{"formula": "K2S3", "sg": "Cmc21", "case": "+1.5% biaxial strain in the (001) plane", "xc": "PBEsol", "volume [Å³ per atom]": 27, "experimental value": "unstrained K2S3 (Cmc21): volume 27.08 Å³/atom (diffraction)"}
{"formula": "Zn2GeO3", "sg": "P3m1", "xc": "rev-vdW-DF2", "volume [Å³ per atom]": 13}
{"formula": "Zr3O", "sg": "R32", "xc": "PET-MAD-S 1.6 (machine-learned potential)", "volume [Å³ per atom]": 18, "experimental value": "Zr3O (R-3c): volume 17.83 Å³/atom (diffraction)"}
{"formula": "Fe2Co2N", "sg": "P4/mmm", "case": "-1.2% equibiaxial strain in (001)", "xc": "PBE", "volume [Å³ per atom]": 10}
{"formula": "B2NP", "sg": "P-6m2", "xc": "rev-vdW-DF2", "volume [Å³ per atom]": 12}
{"formula": "PbSnZr2O6", "sg": "P4/mmm", "xc": "PBEsol", "volume [Å³ per atom]": 14}
{"formula": "InGa3Al2N6", "sg": "Cm", "case": "-1% uniaxial deformation along [010]", "xc": "MACE-MPA-0 (machine-learned potential)", "volume [Å³ per atom]": 12}
{"formula": "cubic GeTe", "sg": "Fm-3m", "xc": "LDA", "volume [Å³ per atom]": 25, "experimental value": "volume 27.27 Å³/atom (diffraction)"}
{"formula": "Cs2AgYCl6", "sg": "Fm-3m", "case": "+2% equibiaxial strain in (001)", "xc": "PBEsol", "volume [Å³ per atom]": 30}
{"formula": "Mg2ZnO3", "sg": "P-6m2", "xc": "PBEsol", "volume [Å³ per atom]": 11}
{"formula": "L12 ScPd3", "sg": "Pm-3m", "xc": "PBEsol", "volume [Å³ per atom]": 15, "experimental value": "volume 15.63 Å³/atom (diffraction)"}
{"formula": "rutile molybdenum(IV) oxide", "sg": "P42/mnm", "case": "-1% uniaxial deformation along [110]", "xc": "PBE", "volume [Å³ per atom]": 12, "experimental value": "unstrained MoO2 (P42/mnm): volume 11.02 Å³/atom (diffraction)"}
{"formula": "spinel mercury thiochromite", "xc": "PBEsol", "volume [Å³ per atom]": 19}
{"formula": "ordered Hf0.25Zr0.25Ti0.5N", "sg": "Cm", "case": "+3% uniaxial deformation along [010]", "xc": "PBEsol", "volume [Å³ per atom]": 11}
{"formula": "ordered In0.25Ga0.25Al0.5Sb", "sg": "P-4m2", "case": "-2% uniaxial deformation along [110]", "xc": "PBE", "volume [Å³ per atom]": 31}
{"formula": "Cs4LiAgV2O8", "sg": "Cm", "case": "-1.5% uniaxial deformation along [100]", "xc": "PBEsol", "volume [Å³ per atom]": 19}
{"formula": "W3Nb3Co7", "sg": "R3m", "xc": "PBEsol", "volume [Å³ per atom]": 13}
{"formula": "Al4PAs3", "sg": "Amm2", "case": "+2.25% biaxial strain in the (001) plane", "xc": "PET-OMat-S+D3(BJ) (machine-learned potential)", "volume [Å³ per atom]": 23}
{"formula": "La2ZrTiO7", "sg": "Cmc21", "case": "-1% uniaxial deformation along [100]", "xc": "PBEsol", "volume [Å³ per atom]": 13}
{"formula": "moissanite-6H (carborundum)", "case": "P63mc before relaxation", "xc": "SevenNet-0 (machine-learned potential)", "volume [Å³ per atom]": 10, "experimental value": "volume 10.36 Å³/atom (6-layer polytype, diffraction)"}
{"formula": "Sr2ZrOsO6", "sg": "P4/mmm", "xc": "PBEsol", "volume [Å³ per atom]": 13}
{"formula": "lanthanum monoarsenide (LaAs)", "sg": "F-43m", "xc": "LDA", "volume [Å³ per atom]": 37, "experimental value": "LaAs (Fm-3m): volume 28.72 Å³/atom (diffraction)"}
{"formula": "ScCuMn2S4", "sg": "P4/mmm", "case": "at 4 GPa", "xc": "PBE", "volume [Å³ per atom]": 15}
{"formula": "Ag6AsPS6", "sg": "R3", "case": "+2.4% uniaxial deformation along [0001]", "xc": "PBEsol", "volume [Å³ per atom]": 20}